Computed values

## Br8CdHg3 [P-42m, No. 111], -2% biaxial strain in the (001) plane
PBE+D3(BJ) results
strain perpendicular to the (001) plane: 3.124 %

## C2MoSi [P-4m2, No. 115]
PET-OMat-S (machine-learned potential) results
atomic volume: 11.7 A^3/atom

## AgAlTe2 [I-42d, No. 122], +0.75% biaxial strain in the (001) plane
SCAN results
computed band gap: 1.34 eV
expt.: unstrained AgAlTe2 (chalcopyrite, I-42d): band gap = 2.27 eV (direct)

## C3Si2Ta [Imm2, No. 44], +3% biaxial strain in the (001) plane, other dimensions held
rev-vdW-DF2 results
mean density of states in a window of roughly ±0.2 eV centred on EF: 0.229 states/eV per atom
strain energy: 25.79 meV/atom
mean in-plane normal stress in the tension-positive convention: 11.16 GPa

## WN [P63mc], +2.4% biaxial strain in the (10-10) plane
PET-OMat-S (machine-learned potential) results
atomic volume: 12.3 A^3/atom
expt.: unstrained WN (P-6m2): volume = 10.23 Å³/atom (diffraction)

## Ti4VCN4 [Immm], -0.8% biaxial strain in the (001) plane
MACE-MPA-0 (machine-learned potential) results
atomic volume: 9.3 A^3/atom

## NiAs-type NiS, +1.5% uniaxial strain along [1-100], other dimensions held
DFT (LDA) results
mean density of states in a window of roughly ±0.2 eV centred on EF: 0.617 states/eV per atom
mean Fermi velocity ⟨vF⟩: 3.543 10⁵ m/s
strain energy: 2.085 meV/atom
uniaxial stress (+ tensile, − compressive): 3.203 GPa

## Nb3O9Pb2Sn [P4/mmm, No. 123]
SevenNet-l3i5 (machine-learned potential) results
atomic volume: 13.9 A^3/atom

## Co3O4 [Fd-3m], at 1.5 GPa
DFT-PBEsol results
largest single-site spin moment (m_max): 2.174 μ_B
expt.: Co3O4 (spinel, Fd-3m) at ambient pressure: ordered moment = 3.4 μB (for Co, neutron diffraction)

## CaF2 [Fm-3m]
DFT-PBE results
conduction-band effective mass: 0.55 m_e

## InSbSe3, ultrathin sheet, on the lattice of BiSbSe3
DFT-PBE results
conduction-band effective mass: 0.15 m_e

## MnS2Zn [Cm, No. 8], +2% biaxial strain in the (010) plane
PET-OMat-S (machine-learned potential) results
strain energy: 5.784 meV/atom
mean in-plane normal stress in the tension-positive convention: 2.163 GPa

## Fe3Co2Ni [P4/mmm]
PET-OMat-S (machine-learned potential) results
c44: 105.5 GPa

## N3NbTaTi [Imm2, No. 44], +3.6% biaxial strain in the (010) plane, other dimensions held
DFT-PBEsol results
mean density of states in a window of roughly ±0.2 eV centred on EF: 0.413 states/eV per atom
strain energy: 56.77 meV/atom
mean in-plane normal stress in the tension-positive convention: 22.08 GPa

## AgGaOS [P3m1, No. 156], at 5 GPa
DFT-PBE results
mean density of states in a window of roughly ±0.2 eV centred on EF: 0.345 states/eV per atom

## Li2NbO6Ta [R-3, No. 148], -2.4% uniaxial strain along [0001]
DFT-PBEsol results
remark: without LO-TO splitting
top zone-centre optical mode: 901 1/cm